Calculated properties

| compound | space group | case | functional | remark | result | experimental value |
|---|---|---|---|---|---|---|
| Na2B2MnO6 | R-3 | - | r2SCAN | - | magnetic moment per atom 0.27 μ_B/atom | - |
| In8Se7S | Cm | - | PBE+D3(BJ) | - | atomic volume 28.9 A^3/atom | - |
| CoLaMn | #74 | biaxial ε$_{∥}$ = +3%, (001) plane | LDA (VWN) | - | magnetic moment per atom 1.06 μ_B/atom | - |
| CaZnGeSe3 | P-6 | - | PET-OMat-S (machine-learned potential) | without LO-TO splitting | highest Γ-point phonon frequency 174 cm⁻¹ | - |
| Al$_{4}$AsP$_{3}$ | #38 | - | PET-OMat-S (machine-learned potential) | - | G$_{Hill}$ 44.66 GPa; Young's modulus (Voigt–Reuss–Hill average) 112.7 GPa; Poisson's ratio (Voigt–Reuss–Hill average) 0.262; empirically predicted hardness H$_{V}$ 6.744 GPa; aggregate compressional wave velocity V$_{P}$ 7.213 km/s; transverse elastic wave velocity in the polycrystal 4.097 km/s | - |
| Co$_{4}$Fe$_{5}$Ni$_{3}$Pt$_{2}$ | #99 | [001] axis strained uniaxially by +1.5% | PBE | - | atomic volume 12.1 A^3/atom | - |
| 6H-ZnS | P63mc | -1.5% biaxial strain in the (0001) plane | HSE06@PBE | - | computed E$_{gap}$ 3.23 eV | unstrained ZnS (6H, P63mc): band gap 3.84 eV |
| NiSi$_{4}$Ti$_{2}$V | #6 | - | PBEsol | doubtful: the average over energy may be far from the value at the Fermi level itself, and can even change the other way | DOS near E$_{F}$ (about ±0.2 eV) 0.544 states/eV per atom | - |
| O$_{3}$SrTi | #38 | - | PBEsol | without LO-TO splitting | highest Γ-point phonon frequency 545 cm⁻¹ | O3SrTi (cubic perovskite, Pm-3m): highest zone-centre phonon 546 cm⁻¹ (earlier experimental reports) |
| cubic BaCl$_{2}$ | - | - | PBE | - | m$_{e}$* 0.40 m_e | - |
| Pb$_{6}$SSe$_{5}$ | #8 | - | revTPSS | doubtful: it includes the strain energy of another functional's geometry | ΔE$_{f}$ -0.43 eV atom⁻¹ | - |
| BiI | #216 | - | PBE+D3(BJ) | - | atomic volume 51.4 A^3/atom | BiI (C2/m): volume 39.31 Å³/atom (diffraction) |